Simulation summary

InSe, sheet, -1% biaxial strain in its plane by GGA-PBE => average nearest-neighbour interatomic distance 2.672 angstrom, vertical distance between the top and bottom atoms 5.421 angstrom, d_min(In–first shell) 2.672 angstrom, maximum distance from In to its first-shell neighbors 2.823 angstrom
Ta3Nb3C2N4 (Pm), -1% biaxial strain in the (010) plane by GGA-PBE => volume per atom 11.6 Å³ per atom
AuBr (P42/ncm) by LDA => theoretical smallest direct gap 1.354 eV
hafnium tin selenide HfSnSe4 (R-3m) by PET-OMAD-S (machine-learned potential) => formation energy from the elements -0.63 eV atom⁻¹
BaSrZrTiO6 (Pmm2) by TASK (remark: doubtful) => hole effective mass m_h* harmonically averaged over directions 1.389 m_e
arsenopyrite FeAsS, biaxially strained by -2% in the (100) plane by LDA => cell parameter a 5.652 angstrom, lattice constant b 5.449 angstrom, c-axis length 5.541 angstrom, D_calc 6.825 g/cc, average nearest-neighbour interatomic distance 2.182 angstrom, d_min(As–first shell) 2.295 angstrom; vs experimental value: FeAsS (P21/c): a = 5.761, b = 5.684, c = 5.767 Å (single crystal, 298 K, single-crystal X-ray diffraction, on the paper's own axes); unstrained FeAsS (arsenopyrite, P21/c): density = 6 g/cm³ (given as specific gravity)
As2Te2O (R3m) by SevenNet-l3i5+D3(BJ) (machine-learned potential) => formation energy from the elements -0.05 eV atom⁻¹
strontium calcium titanium oxide SrCaTi2O6 (P4/mmm), lattice fixed to that of SrCaHf2O6 by rSCAN (remark: doubtful) => m_e* 0.70 m_e
silver chloride AgCl (P63mc) by PET-MAD-S 1.6+D3(BJ) (machine-learned potential) (remark: without LO-TO splitting) => highest optical phonon frequency at Γ 213 cm⁻¹; vs experimental value: AgCl (Fm-3m): highest zone-centre phonon = 119 cm⁻¹ (25 K, far-infrared reflection)
ordered Ta0.5Nb0.5P (P3m1) by SevenNet-0 (machine-learned potential) (remark: doubtful: it relaxed to a cell whose proportions differ from the given one's by over 8%) => minimum optical phonon frequency ω_min at the Γ point (imaginary modes negative) -39.07 cm⁻¹
ordered Sn0.1Si0.9 (R3m) by MACE-MPA-0 (machine-learned potential) => formation energy from the elements 0.06 eV atom⁻¹
NaYAsBr (P4/mmm), biaxially strained by -3% in the (001) plane by r²SCAN (remark: without LO-TO splitting) => highest optical phonon frequency at Γ 227 cm⁻¹
CaCu2P2 (I4/mmm) by PET-OMat-S (machine-learned potential) => formation energy from the elements -0.59 eV atom⁻¹
CoCu intermetallic (P-6m2) by GGA-PBE => DOS near E_F (about ±0.4 eV) 0.700 states/eV per atom, near-E_F spin polarization -50.40 %, maximum local spin moment 1.627 μ_B, energy relative to the P63/mmc ordering -81.12 meV/atom
ordered Sc0.5In0.5N (R-3m) by SevenNet-0 (machine-learned potential) => minimum optical phonon frequency ω_min at the Γ point (imaginary modes negative) 88.14 cm⁻¹
tungsten molybdenum sulfide W2MoS9 (Cmmm) by r²SCAN => DOS near E_F (about ±0.4 eV) 0.548 states/eV per atom
HfTaSi (Pnma) by MACE-MPA-0 (machine-learned potential) => bulk modulus K 183 GPa
hcp La, biaxially strained by +1.6% in the (0001) plane by revPBE+D3(BJ) => DOS near E_F (about ±0.2 eV) 1.802 states/eV per atom, ⟨v_F⟩ 3.754 10⁵ m/s, avg. in-plane stress (+ = tension) 0.760 GPa
VFeC (P3m1), +0.8% uniaxial strain along [0001] by GGA-PBEsol (remark: doubtful) => net spin moment 0.37 μB/atom
half-Heusler MnPtSn, P = 3 GPa by GGA-PBE => volume per atom 19.4 Å³ per atom; vs experimental value: MnPtSn (F-43m) at ambient pressure: volume = 20.48 Å³/atom (diffraction)
molybdenum indium sulfide Mo4InS8 (F-43m) by rev-vdW-DF2 (remark: doubtful: it includes the strain energy of another functional's geometry) => formation energy from the elements -0.88 eV atom⁻¹
manganese vanadium sulfide MnVS3 (C2/m) by rev-vdW-DF2 => D_calc 3.551 g/cc, average nearest-neighbour interatomic distance 2.234 angstrom, cell parameter a 6.091 angstrom, lattice constant b 10.65 angstrom, c-axis length 6.143 angstrom, angle β between the conventional lattice vectors a and c 108.5 degrees
MgSiO3 (Cm), P = 5 GPa by GGA-PBEsol => theoretical band gap E_g 1.83 eV; vs experimental value: MgSiO3 (enstatite, Pbca) at ambient pressure: band gap = 8.8 eV (300 K, normal-incidence specular reflectance)
Cd4Se2STe (Pmm2) by r²SCAN => cell parameter a 4.372 angstrom, lattice constant b 8.760 angstrom, c-axis length 6.145 angstrom, D_calc 5.413 g/cc, average nearest-neighbour interatomic distance 2.628 angstrom, d_min(Se–first shell) 2.659 angstrom
tin sulfide SnS2, free-standing 2D crystal by TPSS => IP 6.87 eV
3R-AgInO2 by r2SCAN+rVV10 => bulk modulus K 131 GPa
δ′-NbN (P63/mmc), -1% biaxial strain in the (11-20) plane by GGA-PBE => cell parameter a 2.965 angstrom, c-axis length 5.508 angstrom, D_calc 8.399 g/cc, average nearest-neighbour interatomic distance 2.195 angstrom, d_min(Nb–first shell) 2.195 angstrom, maximum distance from Nb to its first-shell neighbors 2.206 angstrom; vs experimental value: unstrained NbN (cubic, Fm-3m): density = 8.36 g/cm³ (theoretical density); unstrained NbN (hexagonal, P63/mmc): a = 2.968, c = 5.548 Å
CdAs2O6 (P-31m), +1.5% biaxial strain in the (0001) plane, other dimensions held by HSE06@PBE => theoretical band gap E_g 3.63 eV
ordered CoSi0.5Ge0.5 (P4/mmm), +1% uniaxial deformation along [110] by vdW-DF2 => net spin moment 0.33 μB/atom
Cd3Se2Te (P3m1), +3% equibiaxial strain in (0001), other strain components zero by r²SCAN (remark: without LO-TO splitting) => highest optical phonon frequency at Γ 177 cm⁻¹
orthorhombic SiSe2, biaxially strained by +0.5% in the (100) plane by r2SCAN+rVV10 => theoretical band gap E_g 2.03 eV; vs experimental value: unstrained SiSe2 (phase not stated): band gap = 2.4 eV
WMoSe2Te2 (P3m1), biaxially strained by +2.25% in the (0001) plane by PBE+D3(BJ) => hole effective mass m_h* harmonically averaged over directions 0.869 m_e, energy difference ΔE with respect to the unstrained lattice 12.28 meV/atom, avg. in-plane stress (+ = tension) 3.934 GPa